First-principles data

Experimentally, LiF (Fm-3m) has a volume of 8.17 Å³/atom (diffraction). Within r²SCAN, the lithium fluoride LiF is found to have an average volume per atom of 7.8 A^3/atom. Within PBEsol, inverse perovskite Ca3SnN is found to have an electronic DOS in a window of about ±0.2 eV centered on the Fermi energy of 0.725 states/eV per atom, an unscreened plasma energy averaged over polarisation directions of 2.979 eV and a directionally averaged resistivity–mean free path product of 18.57 10⁻¹⁶ Ω m².